DFT results

formula & symmetry & system & theory & remark & result & measured \\
\hline
trigonal GaAl$_{2}$As$_{3}$ & #156 & (11$\bar{2}$0) plane strained biaxially by +2.4%, remaining dimensions unchanged & PBEsol+D3 & - & energy difference ΔE with respect to the unstrained lattice 14.02 meV per atom; avg. in-plane stress (+ = tension) 3.898 GPa & - \\
WInO4 & Cmmm & +3% biaxial strain in the (001) plane, other dimensions held & PET-MAD-S 1.6 (machine-learned potential) & - & energy difference ΔE with respect to the unstrained lattice 32.05 meV per atom; avg. in-plane stress (+ = tension) 13.16 GPa & - \\
Ti$_{2}$InC MAX phase & - & under uniaxial strain of -2.25% in the [0001] direction & PBEsol+DMFT & - & calculated bandgap 0.00 eV & unstrained Ti2InC (P63/mmc): band gap 0 eV (a metal, no gap) \\
Nb5Cr & Cmmm & at 5 GPa & r2SCAN+rVV10 & - & calculated bandgap 0.00 eV & - \\
tetragonal Sr$_{2}$Cr$_{3}$As$_{2}$O$_{2}$ & #119 & - & MACE-MPA-0 (machine-learned potential) & without LO-TO splitting & highest phonon wavenumber at q = 0 (without LO–TO splitting) 457 cm-1 & - \\
tetragonal SrMg$_{3}$S$_{4}$ & #123 & - & PBEsol & - & ΔH$_{f}$ -1.56 eV per atom & - \\
orthorhombic SnAs$_{3}$ & #25 & - & PBEsol+D3(BJ) & doubtful & avg. Fermi velocity v$_{F}$ 6.600 10⁵ m/s & - \\
cubic NbFeAs & #216 & - & LDA & - & hole eff. mass (directional harmonic avg.) 0.879 m0 & - \\
ilmenite-type LiNbO3 & R-3 & +2% biaxial strain in the (11-20) plane & optB88-vdW & - & cell volume per atom 11.7 A^3/atom & unstrained LiNbO3 (R-3): volume 11.26 Å³/atom (diffraction) \\
TiCu2Al2 & I4/mmm & - & PBEsol & without LO-TO splitting & highest phonon wavenumber at q = 0 (without LO–TO splitting) 334 cm-1 & - \\
rhombohedral Y$_{2}$Rh & #166 & lattice parameters set to La$_{2}$Rh values & PBEsol+DMFT & - & largest local d moment surviving at long times in the paramagnet 0.031 μ_B; largest equal-time local magnetic moment of any d shell 1.155 μ_B; m*/m$_{band}$ 1.005 & - \\
tetragonal BaAuIn$_{3}$ & #107 & under biaxial strain of -2% in the (110) plane & PBEsol & without LO-TO splitting & highest phonon wavenumber at q = 0 (without LO–TO splitting) 161 cm-1 & - \\
rhombohedral Li$_{4}$CdN$_{2}$ & #166 & - & PET-OMat-S (machine-learned potential) & - & ΔH$_{f}$ -0.32 eV per atom & - \\
monoclinic BeZnPbTe$_{3}$ & #9 & - & HSE06 & - & ρ 6.074 g cm⁻³; average distance from each atom to its closest neighbor 2.579 Å; unit-cell parameter a 7.630 Å; b-axis lattice constant 14.24 Å; lattice parameter c 7.060 Å; cell angle beta (conventional cell) 108.7 deg & - \\
tetragonal RbIn$_{2}$ClBr$_{2}$ & #139 & lattice parameters set to KIn$_{2}$ClBr$_{2}$ values & PBEsol & - & lowest optical-branch frequency at the BZ center (negative for an imaginary mode) 14.28 cm-1; mean high-frequency relative permittivity 5.513; static refractive index n(0) averaged over directions 2.348 & - \\
trigonal HfVTi$_{2}$S$_{8}$ & #156 & lattice parameters set to HfZrTi$_{2}$S$_{8}$ values & rVV10 & without LO-TO splitting & highest phonon wavenumber at q = 0 (without LO–TO splitting) 332 cm-1 & - \\